{"formula": "EuNi8Ge3", "sg": "C2/c", "xc": "PBE+U", "volume [Å^3/atom]": 13.3}
{"formula": "WPI", "sg": "P-6m2", "xc": "PBE+D3(BJ)", "volume [Å^3/atom]": 19.5}
{"formula": "CuCo2AlO4", "sg": "C2/m", "case": "(001) in-plane biaxial strain of -1.5%", "xc": "PET-OMAD-S (machine-learned potential)", "volume [Å^3/atom]": 9.6}
{"formula": "TaNbSeSTe2", "sg": "P3m1", "xc": "r2SCAN+D3(BJ)", "volume [Å^3/atom]": 24.0}
{"formula": "ZrSnS4", "sg": "P-4m2", "xc": "DFT-PBE", "volume [Å^3/atom]": 22.0}
{"formula": "β-dipotassium carbonate", "sg": "C2/c", "xc": "DFT-r2SCAN", "volume [Å^3/atom]": 15.5, "measured": "K2CO3 (P21/c): volume = 15.71 Å³/atom (diffraction)"}
{"formula": "CoFe", "sg": "Amm2", "xc": "EAM (force field)", "volume [Å^3/atom]": 11.4, "measured": "CoFe (Pm-3m): volume = 11.66 Å³/atom (diffraction)"}
{"formula": "AgCuPdSn", "sg": "F-43m", "xc": "DFT-PBEsol", "volume [Å^3/atom]": 15.9}
{"formula": "ordered GaTe0.25Se0.25S0.5", "sg": "P3m1", "xc": "SevenNet-l3i5+D3(BJ) (machine-learned potential)", "volume [Å^3/atom]": 24.8}
{"formula": "Zn3SeTe2", "sg": "P-3m1", "xc": "DFT-PBEsol", "volume [Å^3/atom]": 21.2}
{"formula": "simple cubic Ge", "sg": "Pm-3m", "xc": "PET-MAD-S 1.6 (machine-learned potential)", "volume [Å^3/atom]": 19.1, "measured": "Ge (Fd-3m): volume = 22.63 Å³/atom (298 K, diffraction)"}
{"formula": "β-tin monoselenide", "case": "(010) in-plane biaxial strain of -1%", "xc": "rev-vdW-DF2", "volume [Å^3/atom]": 26.4, "measured": "unstrained SnSe (Fm-3m): volume = 27.27 Å³/atom (diffraction)"}